Calculated properties

Q: What does DFT-r2SCAN give for monoclinic Nb4AsP3 in #5?
A: The unit-cell edge length a is 4.763 angstrom, the b-axis length is 11.52 angstrom, the cell length c is 4.763 angstrom, the mass density is 6.857 g/cm³, the mean NN distance is 2.545 angstrom and the conventional unit-cell parameter β is 90.39 degrees.

Task: estimate the DFT-PBE result for alpha-Li3N.
Answer: unit-cell edge length a 3.634 angstrom, cell length c 3.865 angstrom, mass density 1.308 g/cm³, mean NN distance 2.015 angstrom, minimum distance from Li to its nearest neighbors 1.932 angstrom and maximum first-shell Li–neighbour separation r_max 2.098 angstrom
In the lab, Li3N (P6/mmm) shows a = 3.658 Å (hexagonal) and a density of 1.27 g/cm³.

Task: estimate the DFT-PBE result for monoclinic MgZnO2 in #8 (under uniaxial strain of -0.75% in the [100] direction).
Answer: unit-cell edge length a 11.78 angstrom, b-axis length 3.312 angstrom, cell length c 5.677 angstrom, mass density 4.128 g/cm³, mean NN distance 1.987 angstrom and minimum distance from O to its nearest neighbors 1.979 angstrom

Task: estimate the DFT-PBEsol result for α-Ga2O3 (+1.5% isotropic strain within the (0001) plane).
Answer: unit-cell edge length a 5.080 angstrom, cell length c 13.30 angstrom, mass density 6.283 g/cm³, mean NN distance 1.948 angstrom, minimum distance from Ga to its nearest neighbors 1.948 angstrom and maximum first-shell Ga–neighbour separation r_max 2.092 angstrom
Experiment gives unstrained Ga2O3 (α (corundum type), R-3c) a = 4.979, c = 13.429 Å (297 K, X-ray diffraction). Experiment gives unstrained Ga2O3 (α, R-3c) a density of 6.44 g/cm³ (X-ray density).

Task: estimate the PBE+D3(BJ) result for tetragonal ZrSiTe in #129.
Answer: unit-cell edge length a 3.715 angstrom, cell length c 8.916 angstrom, mass density 6.664 g/cm³ and mean NN distance 2.774 angstrom
In experiments on it, a = 3.69, c = 9.496 Å (tetragonal, single crystal) and the density is 6.309 g/cm³ (tetragonal, X-ray density from lattice parameters).

Task: estimate the DFT-PBE result for tetragonal RuPdGe in #129 (+3% isotropic strain within the (001) plane).
Answer: unit-cell edge length a 3.968 angstrom, cell length c 6.086 angstrom, mass density 9.709 g/cm³, mean NN distance 2.474 angstrom, minimum distance from Ge to its nearest neighbors 2.459 angstrom and maximum first-shell Ge–neighbour separation r_max 2.864 angstrom

Task: estimate the DFT-PBE result for orthorhombic TiTa2Si6 in #21.
Answer: unit-cell edge length a 4.770 angstrom, b-axis length 8.292 angstrom, cell length c 6.597 angstrom, mass density 7.360 g/cm³, mean NN distance 2.572 angstrom and minimum distance from Si to its nearest neighbors 2.554 angstrom

Task: estimate the DFT-r2SCAN result for tetragonal CuBiOTe in #129 (-1% isotropic strain within the (001) plane).
Answer: unit-cell edge length a 3.990 angstrom, cell length c 9.744 angstrom, mass density 8.909 g/cm³, mean NN distance 2.496 angstrom, minimum distance from Bi to its nearest neighbors 2.346 angstrom and maximum first-shell Bi–neighbour separation r_max 2.346 angstrom
In experiments on unstrained CuBiOTe (P4/nmm), a = 4.042, c = 9.532 Å (powder XRD).

Q: What does DFT-PBE give for InGaAl2N4 in P-42m (at 2.5 GPa)?
A: The unit-cell edge length a is 4.576 angstrom, the cell length c is 4.570 angstrom, the mass density is 5.110 g/cm³, the mean NN distance is 1.951 angstrom, the minimum distance from In to its nearest neighbors is 2.120 angstrom and the maximum first-shell In–neighbour separation r_max is 2.120 angstrom.

Task: estimate the DFT-r2SCAN result for A15 Nb3Si (pressurized to 4 GPa).
Answer: unit-cell edge length a 5.060 angstrom, mass density 7.863 g/cm³, mean NN distance 2.605 angstrom, minimum distance from Nb to its nearest neighbors 2.530 angstrom, maximum first-shell Nb–neighbour separation r_max 3.099 angstrom and (V − V0)/V0 -2.032 %
As measured, Nb3Si (Pm-3n) at ambient pressure has a = 5.091 Å (X-ray diffraction). As measured, Nb3Si (Ti3P type, P42/n) at ambient pressure has a density of 7.53 g/cm³.

Task: estimate the DFT-PBEsol result for B2 HfRu in Pm-3m.
Answer: unit-cell edge length a 3.210 angstrom, mass density 14.04 g/cm³, mean NN distance 2.780 angstrom, minimum distance from Ru to its nearest neighbors 2.780 angstrom and maximum first-shell Ru–neighbour separation r_max 2.780 angstrom
In the lab, it shows a = 3.225 Å (diffraction).

Task: estimate the DFT-PBE result for tetragonal PbTi2SnO6 in #123.
Answer: unit-cell edge length a 3.958 angstrom, cell length c 7.915 angstrom, mass density 6.932 g/cm³, mean NN distance 2.139 angstrom, minimum distance from Sn to its nearest neighbors 2.785 angstrom and maximum first-shell Sn–neighbour separation r_max 2.799 angstrom

Task: estimate the rev-vdW-DF2 result for trigonal SbBN2 in #164.
Answer: unit-cell edge length a 2.861 angstrom, cell length c 15.85 angstrom, mass density 4.746 g/cm³, mean NN distance 1.843 angstrom, minimum distance from B to its nearest neighbors 1.652 angstrom and maximum first-shell B–neighbour separation r_max 1.652 angstrom

Q: What does DFT-PBE give for orthorhombic MnPdPtNi in #47 (pressurized to 16 GPa)?
A: The unit-cell edge length a is 3.616 angstrom, the b-axis length is 3.763 angstrom, the cell length c is 3.790 angstrom, the mass density is 13.37 g/cm³, the mean NN distance is 2.609 angstrom and the minimum distance from Pt to its nearest neighbors is 2.609 angstrom.

Q: What does PBE+D3(BJ) give for monoclinic In5Ga3Te3Se5 in #8 (under uniaxial strain of -3% in the [010] direction)?
A: The unit-cell edge length a is 34.18 angstrom, the b-axis length is 3.927 angstrom, the cell length c is 7.094 angstrom, the mass density is 5.554 g/cm³, the mean NN distance is 2.606 angstrom and the minimum distance from Te to its nearest neighbors is 2.652 angstrom.

Task: estimate the DFT-PBEsol result for orthorhombic Fe2SeTe in #59 (under uniaxial strain of -0.8% in the [001] direction).
Answer: unit-cell edge length a 3.887 angstrom, b-axis length 4.940 angstrom, cell length c 6.619 angstrom, mass density 8.317 g/cm³, mean NN distance 2.474 angstrom and minimum distance from Se to its nearest neighbors 2.433 angstrom

Task: estimate the DFT-PBE result for rhombohedral SrSc2NbO6 in #155.
Answer: unit-cell edge length a 5.703 angstrom, cell length c 14.01 angstrom, mass density 4.624 g/cm³ and mean NN distance 2.016 angstrom

Q: What does DFT-PBEsol give for monoclinic PtPd2NiSi4 in #6 (+3% isotropic strain within the (001) plane)?
A: The unit-cell edge length a is 5.606 angstrom, the b-axis length is 3.569 angstrom, the cell length c is 5.753 angstrom, the mass density is 8.352 g/cm³, the mean NN distance is 2.379 angstrom and the minimum distance from Ni to its nearest neighbors is 2.346 angstrom.

Q: What does DFT-PBEsol give for monoclinic WO3 in P21/c (remark: doubtful)?
A: The unit-cell edge length a is 7.619 angstrom and the b-axis length is 7.500 angstrom.
Experiment gives it a = 7.297, b = 7.528, c = 7.68 Å (monoclinic, powder, P21/n setting, XRD Rietveld refinement, on the paper's own axes).

Task: estimate the DFT-PBEsol result for hexagonal Ta3SnS6 in #193 (+2% isotropic strain within the (11-20) plane).
Answer: unit-cell edge length a 5.804 angstrom, cell length c 14.78 angstrom, mass density 6.669 g/cm³, mean NN distance 2.501 angstrom, minimum distance from S to its nearest neighbors 2.455 angstrom and maximum first-shell S–neighbour separation r_max 2.482 angstrom

Q: What does DFT (LDA) give for tetragonal Sr2MgWO6 (under uniaxial strain of +1% in the [001] direction)?
A: The unit-cell edge length a is 5.480 angstrom, the cell length c is 7.981 angstrom, the mass density is 6.641 g/cm³, the mean NN distance is 2.055 angstrom, the minimum distance from O to its nearest neighbors is 1.911 angstrom and the maximum first-shell O–neighbour separation r_max is 2.063 angstrom.
When unstrained Sr2MgWO6 (I4/m) is measured, a = 5.588, c = 7.945 Å (295 K, powder diffraction).

Task: estimate the DFT-PBEsol result for monoclinic Zn2GeSiN4 in #7 (under uniaxial strain of -2.4% in the [001] direction).
Answer: unit-cell edge length a 5.125 angstrom, b-axis length 6.389 angstrom, cell length c 5.210 angstrom, mass density 5.598 g/cm³, mean NN distance 1.839 angstrom and minimum distance from Si to its nearest neighbors 1.750 angstrom

Task: estimate the DFT-PBE result for monoclinic Ta2NbVO10 in #6.
Answer: unit-cell edge length a 3.957 angstrom, b-axis length 3.805 angstrom, cell length c 12.79 angstrom, mass density 5.741 g/cm³, mean NN distance 1.844 angstrom and conventional unit-cell parameter β 90.04 degrees

Task: estimate the DFT-PBE result for rhombohedral Cd2SeTe in #160 (-1% isotropic strain within the (0001) plane).
Answer: unit-cell edge length a 4.487 angstrom, cell length c 22.38 angstrom, mass density 5.507 g/cm³, mean NN distance 2.721 angstrom, minimum distance from Cd to its nearest neighbors 2.676 angstrom and maximum first-shell Cd–neighbour separation r_max 2.859 angstrom

Q: What does DFT-PBEsol give for rock-salt AgCl in #225 (+1.6% isotropic strain within the (111) plane)?
A: The unit-cell edge length a is 5.454 angstrom, the mass density is 5.876 g/cm³, the mean NN distance is 2.727 angstrom, the minimum distance from Ag to its nearest neighbors is 2.727 angstrom, the maximum first-shell Ag–neighbour separation r_max is 2.727 angstrom and the out-of-plane strain normal to (111) is -2.759 %.
In experiments on unstrained AgCl (Fm-3m), a = 5.55 Å. In experiments on unstrained AgCl (face centered cubic, Fm-3m), the density is 5.56 g/cm³.

Q: What does DFT-PBE give for hexagonal NiSb?
A: The unit-cell edge length a is 3.969 angstrom, the cell length c is 5.161 angstrom, the mass density is 8.510 g/cm³, the mean NN distance is 2.605 angstrom, the minimum distance from Sb to its nearest neighbors is 2.630 angstrom and the maximum first-shell Sb–neighbour separation r_max is 2.630 angstrom.
In the lab, it shows a = 3.92, c = 5.11 Å (NiAs type) and a density of 8.639 g/cm³ (breithauptite, niccolite type, 298 K, X-ray diffraction).

Task: estimate the DFT-PBE result for orthorhombic LiNiSi2 in #63.
Answer: unit-cell edge length a 3.361 angstrom, b-axis length 17.79 angstrom, cell length c 3.819 angstrom, mass density 3.545 g/cm³ and mean NN distance 2.417 angstrom

Q: What does DFT-PBEsol give for GaSbP6 in R3m (+1% biaxial strain in the (0001) plane)?
A: The unit-cell edge length a is 7.340 angstrom, the cell length c is 9.705 angstrom, the mass density is 4.151 g/cm³, the mean NN distance is 2.327 angstrom, the minimum distance from Sb to its nearest neighbors is 2.612 angstrom and the maximum first-shell Sb–neighbour separation r_max is 2.794 angstrom.

Task: estimate the DFT (LDA) result for cubic MnAu in #221.
Answer: unit-cell edge length a 3.105 angstrom, mass density 13.97 g/cm³, mean NN distance 2.689 angstrom, minimum distance from Au to its nearest neighbors 2.689 angstrom and maximum first-shell Au–neighbour separation r_max 2.689 angstrom
In experiments on it, a = 3.255 Å (β, CsCl type).

Q: What does DFT-PBEsol give for beta-Cu2P2O7 in #12 (+1% isotropic strain within the (100) plane) (remark: not the ground state)?
A: The unit-cell edge length a is 6.957 angstrom, the b-axis length is 8.207 angstrom, the cell length c is 4.633 angstrom, the mass density is 4.051 g/cm³, the mean NN distance is 1.605 angstrom and the minimum distance from Cu to its nearest neighbors is 1.916 angstrom.
In experiments on unstrained Cu2P2O7 (C2/c), the density is 4.15 g/cm³.

Q: What does DFT-PBE give for wurtzite GaN in P63mc (+1% uniaxial strain along [11-20])?
A: The unit-cell edge length a is 3.220 angstrom, the cell length c is 5.236 angstrom, the mass density is 5.878 g/cm³, the mean NN distance is 1.969 angstrom, the minimum distance from Ga to its nearest neighbors is 1.969 angstrom and the maximum first-shell Ga–neighbour separation r_max is 1.977 angstrom.
In the lab, unstrained GaN (P63mc) shows a density of 6.1 g/cm³ (298 K). In the lab, unstrained GaN (wurtzite, P63mc) shows a = 3.188, c = 5.183 Å.

Q: What does DFT-PBE give for tetragonal Zr2CrB2 in #127 (+1% isotropic strain within the (001) plane) (remark: not the ground state)?
A: The unit-cell edge length a is 6.270 angstrom, the cell length c is 3.388 angstrom, the mass density is 6.385 g/cm³, the mean NN distance is 2.254 angstrom, the minimum distance from Zr to its nearest neighbors is 2.527 angstrom and the maximum first-shell Zr–neighbour separation r_max is 2.849 angstrom.